We ran PET-MAD-S 1.6 (machine-learned potential) on LaCuOSe (space group #129) (+3% equibiaxial strain in (001)) and found that its atomic volume is 18.4 A^3/atom. In experiments on unstrained LaCuOSe (P4/nmm), the volume is 18.19 Å³/atom (diffraction).
We ran PBEsol on Mg₂PdZn (space group #123) (uniaxially strained by -2% along [110]) and found that its calculated energy gap is 0.00 eV.
We ran r2SCAN on TiCr₃N₄ (space group #221) (remark: not the ground state) and found that its net magnetization is 1.05 μ_B/atom.
We ran r2SCAN on Cs₂VO₃ (space group #63) and found that its highest spin magnetic moment among all atomic sites is 1.040 Bohr magnetons.
When LiTiTe₂ (space group #164) is calculated with PBEsol, the density is 5.779 g cm⁻³, the mean distance to the closest neighbouring atom is 2.799 Å, the lattice parameter a is 3.859 Å, the c-axis lattice parameter is 6.907 Å and the avg. NN distance at the Te site (6 neighbors) is 2.819 Å.
When BaZr₂O₅ (space group #12) is calculated with rigid-ion Morse (force field) (remark: without LO-TO splitting), the highest optical phonon frequency at Γ is 911 1/cm.
We ran MACE-MPA-0 (machine-learned potential) on rutile TiO₂ (space group #136) (uniaxially strained by +2% along [001]) and found that its atomic volume is 10.7 A^3/atom. Experiment gives unstrained TiO2 (P42/mnm) a volume of 10.41 Å³/atom (diffraction).
When Bi₂S₃ (space group #166) is calculated with PBE+D3(BJ), the Voigt–Reuss–Hill shear modulus is 24.27 GPa, the Hill-averaged Young's modulus is 60.10 GPa, the C11 is 95.46 GPa, the C12 is 27.06 GPa and the C13 is 22.02 GPa. As measured, Bi2S3 (Pnma) has a Young's modulus of 41.5 GPa.
When a 2D form of GeSb₂Te₄ (in-plane uniaxial ε = +0.5%, ⊥ shortest lattice translation) is calculated with r2SCAN, the E_strain is 0.108 meV per atom and the uniaxial stress as force per unit width (positive for tension) is 0.404 N/m.
We ran MS2 on IrNi₃Si₄ (space group #6) and found that its density of electronic states g(E) within roughly 0.2 eV on either side of the Fermi level is 0.258 states/eV per atom.
We ran PBE on Hf₃ZrTa₂N₆ (space group #5) (uniaxially strained by +2.4% along [001]) and found that its density of electronic states g(E) within roughly 0.4 eV on either side of the Fermi level is 0.347 states/eV per atom, its E_strain is 6.939 meV per atom and its uniaxial tensile stress (negative in compression) is 7.835 GPa.
When MnFe₂Pd₄Ni₅ (space group #25) (ε_biax = +2.4% in the (100) plane, all other strains zero) is calculated with r2SCAN, the density of electronic states g(E) within roughly 0.4 eV on either side of the Fermi level is 0.578 states/eV per atom, the spin polarization ratio near the Fermi energy is -50.77 % and the highest spin magnetic moment among all atomic sites is 4.016 Bohr magnetons.